Calculated properties

[DFT-r2SCAN] TiPd4Zn3 (P21/m): net moment = 0.0 μB per atom
[DFT-HSE06] DyAl3C3 (Pbca) (remark: 4f levels left out): calculated band gap = 0.5 eV
[DFT-r2SCAN] (112)-oriented Ba4Sr4Ca4H5F19 surface (No. 111): surface energy = 0.4 J/m²
[r²SCANh] CaY2HfSe6 (No. 12): calculated least direct gap = 2.72 eV, calculated band gap with spin-orbit coupling = 2.07 eV, density = 5.05 g/cm³, energy above competing phases = 13 meV/atom
[r²SCAN+rVV10, against HSE06's band edges] BiSc4IrSb4I30 (P1), Mg on Sc's site: defect's classical barrier to capture = 3.34 eV, peak energy of the acceptor's emission = 1.82 eV
[HSEsol] Mg17Zn5Ga2Se24 (Pm): energy of formation = -1.2 eV per atom
[HSEsol] Tl2Ag7Zn16Al7Te32 (Cm): energy of formation = -0.5 eV per atom
[HSE06, as a correction to r²SCAN] (001)-oriented GaTi4Ge2AsO16 surface (No. 51): ionisation energy by HSE06 = 8.86 eV, electron affinity by HSE06 = 5.90 eV
[r²SCAN+U+rVV10] (100)-oriented dicopper oxide surface (No. 12): surface energy = 1.0 J/m²
[DFT-r2SCAN] LiY8Cu3P4O8 (No. 39): energy of formation = -2.6 eV per atom
[DFT-r2SCAN] Ac3AsSe3 (No. 161): bulk modulus = 61 GPa
[r²SCAN+rVV10] BiMgTeI3 (P3m1): shear modulus = 10 GPa, Young's modulus = 26 GPa
[HSE06+D3] chalcopyrite BeSiN2 (I-42d): energy of formation = -1.4 eV per atom
[DFT-r2SCAN] CsSc3Zr2N6 (No. 164): density = 5.49 g/cm³, energy above competing phases = 30 meV/atom, cohesive energy = 6.18 eV/atom
[r²SCAN+rVV10] ZrSeS (P3m1): net moment = 0.0 μB per atom
[r²SCAN+DMFT at 600 K] Cu3Pt3Ru4Ir2O24 (No. 71), double counting: following, kelvin: 600: magnetic ions' share of the states at the poorer edge of the gap by DMFT, taken as 0 if there is no gap or a wide band sets it = 0.00 %
[DFT-r2SCAN] KZr2O2N (No. 186): shear modulus = 90 GPa, Young's modulus = 223 GPa
[a hybrid's calculation of manganese's light (HSE06 ΔSCF on r²SCAN+U's structure, scaled to measurement)] calcium ferrite-type magnesium aluminium oxide: energy of Mn²⁺'s emission = 2.02 eV
[DFT-r2SCAN] Zr7C6 (No. 166) (remark: the magnetic order is undecided): largest atomic moment = 0.16 μB, magnetisation = 0.00 T, size of the spin polarisation at Fermi level = 0.00 %, lead of parallel spins over the best other order = -2 meV per magnetic atom
[DFT-r2SCAN] Cr3Ru2InGe (No. 129): volume = 15 Å³ per atom
[r²SCAN+rVV10] Rb2GdScO4 (No. 162): energy of formation = -2.9 eV per atom
[r²SCAN+U+rVV10] vanadia (No. 62): density = 3.00 g/cm³ [measured: V2O5 (Pmmn): density 3.4 g/cm³ (given as relative density)]
[DFT-r2SCAN] Cr23C6-type Fe23B6 (No. 225): largest atomic moment = 3.08 μB, magnetisation = 2.21 T, size of the spin polarisation at Fermi level = 37 %, lead of parallel spins over the best other order = 51 meV per magnetic atom [measured: saturation magnetisation 1.696 T]
[DFT-r2SCAN] (102)-oriented K2Sc6Se6S3 surface (No. 10): surface energy = 0.5 J/m²